At the PBEsol level, SnO₂ in P3₂21 shows an average volume per atom of 16.5 Å³ per atom. Measurements on SnO2 (P42/mnm) find a volume of 11.91 Å³/atom (diffraction).

At the r2SCAN+rVV10 level, the (110) surface of zinc-blende InSb in F-43m (9.2 Å film) (remark: doubtful: it includes the strain energy of another functional's geometry) shows a specific surface energy of 0.54 J m-2.

At the r2SCAN level, CsK₃Br₄ in Im-3m shows an effective mass of electrons of 0.37 m₀.

According to PBEsol, orthorhombic MnCoSi has an average volume per atom of 11.5 Å³ per atom. When MnCoSi (Pnma) is measured, the volume is 12.34 Å³/atom (diffraction).

At the PBE+D3(BJ) level, a 2D slab of ScSbSe₂Te in R3m (1L) (remark: doubtful) shows an IP of 4.61 eV.

At the PBE level, the (11-20) facet of ZnSiBi₂ in R3m (4.5-Å-thick slab) shows an IP of 4.59 eV.

According to SevenNet-0+D3(BJ) (machine-learned potential), Cs₂HF in R-3m has a G_VRH of 8.99 GPa, an E_Hill of 21.66 GPa, an elastic stiffness constant C11 of 26.02 GPa, an elastic stiffness constant C12 of 7.86 GPa, an elastic stiffness constant C13 of 5.89 GPa and an elastic stiffness constant C33 of 20.04 GPa.

According to LDA, PbSbAsO₆ in P312 has an effective mass of electrons of 0.36 m₀.

According to PBEsol, MnCoP in Pnma has a N(E) within ~0.4 eV of E_F of 0.540 states/eV per atom, a spin polarization ratio near the Fermi energy of -15.51 % and a maximum local spin moment of 2.579 Bohr magnetons.

At the MACE-MPA-0 (machine-learned potential) level, the (1 0 0) facet of HfO₂ in Pca2₁ (7.9-Å-thick slab) shows a specific surface energy of 1.04 J m-2.

According to PBEsol, MgCd2ZnTeS3 in P1 has a directionally averaged hole effective mass (harmonic mean) of 0.322 m₀ and an energy relative to the composition-weighted average of MgCd₂ZnTe₄ and MgCd₂ZnS₄ in their I-4 forms of 24.75 meV per atom.

According to PBE+D3(BJ), a 2D slab of Sb₂SeTe₂ in R3m (2 layers thick) (remark: doubtful) has an IP of 5.25 eV.